Calculated properties

We ran r2SCAN+D3(BJ) on gray As (+1.2% biaxial strain in the (0001) plane) and found that its a-axis lattice constant is 3.804 angstrom, its lattice parameter c is 10.36 angstrom, its crystallographic density D_x is 5.751 g cm⁻³, its mean NN distance is 2.531 angstrom, its minimum distance from As to its nearest neighbors is 2.531 angstrom and its largest As–ligand distance in the first coordination shell is 2.531 angstrom. In the lab, unstrained As (grey metallic (rhombohedral), R-3m) shows a density of 5.72 g/cm³. In the lab, unstrained As (trigonal, R-3m) shows a = 3.76, c = 10.548 Å.

We ran DFT-HSE06 on AlF₆Na₃ (space group I4/mmm, No. 139) (at 10 GPa) and found that its a-axis lattice constant is 5.684 angstrom, its lattice parameter c is 7.600 angstrom, its crystallographic density D_x is 2.840 g cm⁻³, its mean NN distance is 1.867 angstrom, its minimum distance from Na to its nearest neighbors is 1.987 angstrom and its largest Na–ligand distance in the first coordination shell is 2.200 angstrom. When AlF6Na3 (cryolite, P21/c) at ambient pressure is measured, the density is 2900 kg/m³ (298 K).

We ran r2SCAN+D3(BJ) on Ti2Se3Te (space group P-6m2) (+2.4% uniaxial strain along [0001]) and found that its a-axis lattice constant is 3.532 angstrom, its lattice parameter c is 26.39 angstrom, its crystallographic density D_x is 5.361 g cm⁻³, its mean NN distance is 2.624 angstrom, its minimum distance from Te to its nearest neighbors is 2.746 angstrom and its largest Te–ligand distance in the first coordination shell is 2.746 angstrom.

When ordered GeTe₀.₅S₁.₅ (space group C2, No. 5) (+0.5% uniaxial strain along [010]) is calculated with DFT-HSE06, the a-axis lattice constant is 10.73 angstrom, the b lattice parameter is 5.817 angstrom, the lattice parameter c is 6.173 angstrom, the crystallographic density D_x is 3.677 g cm⁻³, the mean NN distance is 2.287 angstrom and the minimum distance from Ge to its nearest neighbors is 2.231 angstrom.

When Fe₁₄MnSi (space group Cmmm, No. 65) (+0.75% uniaxial strain along [100]) is calculated with DFT-PBEsol, the a-axis lattice constant is 5.602 angstrom, the b lattice parameter is 7.839 angstrom, the lattice parameter c is 7.857 angstrom, the crystallographic density D_x is 8.324 g cm⁻³, the mean NN distance is 2.404 angstrom and the minimum distance from Si to its nearest neighbors is 2.409 angstrom.

We ran DFT-r2SCAN on Hg3SSe2 (space group P3m1) (+2% uniaxial strain along [0001]) and found that its a-axis lattice constant is 4.289 angstrom, its lattice parameter c is 21.63 angstrom, its crystallographic density D_x is 7.630 g cm⁻³, its mean NN distance is 2.640 angstrom, its minimum distance from Se to its nearest neighbors is 2.672 angstrom and its largest Se–ligand distance in the first coordination shell is 2.707 angstrom.

When C₆H₆BIO₂ (space group P1̄, No. 2) (at 1.5 GPa) is calculated with HSE06+D3, the a-axis lattice constant is 4.745 angstrom, the b lattice parameter is 6.959 angstrom, the lattice parameter c is 10.56 angstrom, the crystallographic density D_x is 2.381 g cm⁻³, the mean NN distance is 1.177 angstrom and the minimum distance from B to its nearest neighbors is 1.362 angstrom. In the lab, C6H6BIO2 (P-1) shows a = 4.913, b = 7.259, c = 11.19 Å (single crystal, 193 K, single-crystal X-ray diffraction, on the paper's own axes).

We ran DFT-r2SCAN on Pt₄Ru₅ (space group I4/mmm, No. 139) and found that its a-axis lattice constant is 8.181 angstrom, its lattice parameter c is 3.836 angstrom, its crystallographic density D_x is 16.63 g cm⁻³, its mean NN distance is 2.646 angstrom, its minimum distance from Pt to its nearest neighbors is 2.657 angstrom and its largest Pt–ligand distance in the first coordination shell is 2.867 angstrom.

We ran DFT-r2SCAN on Al₃Hf₃Pd₂ (space group P6̄2m, No. 189) and found that its a-axis lattice constant is 7.128 angstrom, its lattice parameter c is 3.318 angstrom, its crystallographic density D_x is 9.432 g cm⁻³, its mean NN distance is 2.762 angstrom, its minimum distance from Hf to its nearest neighbors is 2.730 angstrom and its largest Hf–ligand distance in the first coordination shell is 3.318 angstrom.

We ran DFT-r2SCAN on ordered ScW₀.₅Mo₀.₅ (space group P4mm, No. 99) and found that its a-axis lattice constant is 3.229 angstrom, its lattice parameter c is 7.571 angstrom, its crystallographic density D_x is 7.776 g cm⁻³ and its mean NN distance is 2.783 angstrom.

When Ga₂GeTe (space group Fdd2, No. 43) (I-4 order) is calculated with DFT-r2SCAN, the a-axis lattice constant is 8.433 angstrom, the b lattice parameter is 8.436 angstrom, the lattice parameter c is 11.93 angstrom, the crystallographic density D_x is 5.315 g cm⁻³ and the mean NN distance is 2.515 angstrom.

We ran DFT-r2SCAN on Sr3MgO (space group Pm-3m) and found that its a-axis lattice constant is 5.311 angstrom, its crystallographic density D_x is 3.360 g cm⁻³ and its mean NN distance is 2.876 angstrom.

We ran DFT-HSE06 on ordered Ba₀.₅Sr₀.₅Al₂S₄ (space group C222, No. 21) (-2% biaxial strain in the (100) plane) and found that its a-axis lattice constant is 5.966 angstrom, its b lattice parameter is 10.56 angstrom, its lattice parameter c is 10.64 angstrom, its crystallographic density D_x is 2.921 g cm⁻³, its mean NN distance is 2.373 angstrom and its minimum distance from Sr to its nearest neighbors is 3.088 angstrom.

We ran DFT-r2SCAN on ordered Sn₀.₆Si₀.₄ (space group R3̄m, No. 166) (-1% biaxial strain in the (0001) plane) and found that its a-axis lattice constant is 4.284 angstrom, its lattice parameter c is 53.36 angstrom, its crystallographic density D_x is 4.843 g cm⁻³, its mean NN distance is 2.551 angstrom, its minimum distance from Si to its nearest neighbors is 2.348 angstrom and its largest Si–ligand distance in the first coordination shell is 2.617 angstrom.

When C₂GeHf₄Zn (space group P6̄m2, No. 187) is calculated with DFT-r2SCAN, the a-axis lattice constant is 3.279 angstrom, the lattice parameter c is 13.81 angstrom, the crystallographic density D_x is 11.32 g cm⁻³ and the mean NN distance is 2.427 angstrom.

We ran DFT-r2SCAN on Hf4Ga2S (space group C2/m) (remark: doubtful) and found that its a-axis lattice constant is 10.86 angstrom and its lattice parameter c is 7.704 angstrom.

When alpha-CF₄ is calculated with HSE06+D3 (remark: doubtful: two programs disagree under rVV10), the a-axis lattice constant is 8.515 angstrom, the b lattice parameter is 4.311 angstrom and the lattice parameter c is 8.393 angstrom. When CF4 (C2/c) is measured, a = 8.435, b = 4.32, c = 8.48 Å (diffraction, on the paper's own axes).

When Ni5Cu (space group P-6m2) is calculated with DFT-PBEsol, the a-axis lattice constant is 2.453 angstrom, the lattice parameter c is 12.14 angstrom, the crystallographic density D_x is 9.367 g cm⁻³, the mean NN distance is 2.451 angstrom, the minimum distance from Cu to its nearest neighbors is 2.453 angstrom and the largest Cu–ligand distance in the first coordination shell is 2.506 angstrom.

When Cs₂O₂Pd (space group Immm, No. 71) is calculated with DFT-r2SCAN, the a-axis lattice constant is 3.328 angstrom, the b lattice parameter is 6.371 angstrom, the lattice parameter c is 9.652 angstrom, the crystallographic density D_x is 6.560 g cm⁻³ and the mean NN distance is 2.490 angstrom.

We ran DFT-r2SCAN on ZrRuSi (space group P-62m) and found that its a-axis lattice constant is 6.679 angstrom, its lattice parameter c is 3.696 angstrom, its crystallographic density D_x is 7.689 g cm⁻³, its mean NN distance is 2.578 angstrom and its shortest interatomic distance involving Ru is 2.463 angstrom. As measured, it has a = 6.684, c = 3.672 Å (diffraction).

We ran DFT-r2SCAN on Ge₅Se₁₂Sn (space group C2, No. 5) (+2% uniaxial strain along [100]) and found that its a-axis lattice constant is 12.70 angstrom, its b lattice parameter is 7.285 angstrom, its lattice parameter c is 13.66 angstrom, its crystallographic density D_x is 4.237 g cm⁻³, its mean NN distance is 2.380 angstrom and its minimum distance from Sn to its nearest neighbors is 2.550 angstrom.

We ran r2SCAN+D3(BJ) on Ga₂Mg₂S₂Se₃ (space group P3̄m1, No. 164) and found that its a-axis lattice constant is 3.811 angstrom, its lattice parameter c is 15.63 angstrom, its crystallographic density D_x is 4.132 g cm⁻³ and its mean NN distance is 2.385 angstrom.

When GaIn₅P₄Sb₂ (space group Pmm2, No. 25) (+1.6% biaxial strain in the (010) plane) is calculated with DFT-r2SCAN, the a-axis lattice constant is 4.230 angstrom, the b lattice parameter is 4.343 angstrom, the lattice parameter c is 18.43 angstrom, the crystallographic density D_x is 4.959 g cm⁻³, the mean NN distance is 2.610 angstrom and the minimum distance from P to its nearest neighbors is 2.464 angstrom.

When C6H4ClNO2 (space group P1) is calculated with r2SCAN+D3(BJ), the a-axis lattice constant is 3.646 angstrom, the b lattice parameter is 6.897 angstrom, the lattice parameter c is 6.988 angstrom, the crystallographic density D_x is 1.723 g cm⁻³, the mean NN distance is 1.204 angstrom and the minimum distance from H to its nearest neighbors is 1.048 angstrom. Measurements on it find a = 3.678, b = 6.937, c = 7.037 Å (single crystal, 90 K, single-crystal X-ray diffraction, on the paper's own axes).

We ran DFT-HSE06 on Cs2CuAuCl2Br4 (space group I4/mmm) and found that its a-axis lattice constant is 7.732 angstrom, its lattice parameter c is 11.22 angstrom, its crystallographic density D_x is 4.537 g cm⁻³, its mean NN distance is 2.657 angstrom, its minimum distance from Br to its nearest neighbors is 2.459 angstrom and its largest Br–ligand distance in the first coordination shell is 3.009 angstrom.

When ordered Mo₀.₂₅W₀.₇₅Rh₂ (space group Cm, No. 8) (Imm2 order) is calculated with DFT-r2SCAN, the a-axis lattice constant is 5.505 angstrom, the b lattice parameter is 8.747 angstrom, the lattice parameter c is 7.230 angstrom, the crystallographic density D_x is 14.29 g cm⁻³ and the mean NN distance is 2.693 angstrom.

We ran DFT-r2SCAN on Al₄Co₃Rh (space group P4/mmm, No. 123) and found that its a-axis lattice constant is 2.868 angstrom, its lattice parameter c is 11.44 angstrom, its crystallographic density D_x is 6.845 g cm⁻³ and its mean NN distance is 2.469 angstrom.

When Co2FeGa (space group Fm-3m) is calculated with DFT-r2SCAN, the a-axis lattice constant is 5.671 angstrom, the crystallographic density D_x is 8.864 g cm⁻³ and the mean NN distance is 2.456 angstrom. When it is measured, a = 5.737 Å.

When B₂Fe₂Ni (space group P4/mbm, No. 127) is calculated with DFT-PBEsol, the a-axis lattice constant is 5.312 angstrom, the lattice parameter c is 2.927 angstrom, the crystallographic density D_x is 7.720 g cm⁻³ and the mean NN distance is 2.004 angstrom.

We ran r2SCAN+D3(BJ) on Pd₃S₅Se (space group R3, No. 146) (+1% biaxial strain in the (0001) plane) and found that its a-axis lattice constant is 6.271 angstrom, its lattice parameter c is 14.12 angstrom, its crystallographic density D_x is 5.784 g cm⁻³, its mean NN distance is 2.413 angstrom, its minimum distance from Se to its nearest neighbors is 2.497 angstrom and its largest Se–ligand distance in the first coordination shell is 2.497 angstrom.

When As₂GeTi₄Zr₂ (space group Amm2, No. 38) (+1% biaxial strain in the (001) plane) is calculated with DFT-r2SCAN, the a-axis lattice constant is 3.731 angstrom, the b lattice parameter is 12.42 angstrom, the lattice parameter c is 6.972 angstrom, the crystallographic density D_x is 6.129 g cm⁻³, the mean NN distance is 2.659 angstrom and the minimum distance from Ge to its nearest neighbors is 2.518 angstrom.

We ran r2SCAN+D3(BJ) on Ta₂Te₃ (space group C2/m, No. 12) (-1.5% uniaxial strain along [010]) and found that its a-axis lattice constant is 14.69 angstrom, its b lattice parameter is 3.463 angstrom, its lattice parameter c is 12.25 angstrom, its crystallographic density D_x is 9.473 g cm⁻³, its mean NN distance is 2.800 angstrom and its minimum distance from Te to its nearest neighbors is 2.780 angstrom. In the lab, Ta2Te3 (C2/m) shows b = 3.5, c = 12.237 Å (powder, Guinier X-ray diffraction, on the paper's own axes).